Simulation summary

When InSc2N3 in No. 71 is calculated with PBEsol, the lattice constant a is 3.215 Å, the lattice parameter b is 4.531 Å and the length of lattice vector c is 9.564 Å.
We ran r2SCAN on Al2Ga4P5N in No. 5 and found that its lattice constant a is 5.301 Å, its lattice parameter b is 15.73 Å and its length of lattice vector c is 5.297 Å.
When As at the P position (AsP) (site 3 of 6) in AlIn5P6 in No. 6 (site fraction 1/12) is calculated with PBE, the lattice constant a is 7.232 Å, the lattice parameter b is 4.173 Å, the length of lattice vector c is 10.22 Å, the average of the 4 shortest interatomic distances from the doping site is 2.632 Å and the relative variation of the volume per atom is 0.926 %.
Experiment gives Zr0.5Ti0.5Te2 (P2/m) c = 6.55 Å (X-ray diffraction, on the paper's own axes). When ordered Zr0.5Ti0.5Te2 in No. 10 is calculated with PBE+D3(BJ), the lattice constant a is 6.418 Å, the lattice parameter b is 3.774 Å, the length of lattice vector c is 6.575 Å, the ρ_calc is 6.772 g/cm³, the average nearest-neighbour interatomic distance is 2.788 Å and the ∠(a, c) of the conventional cell is 90.19 deg.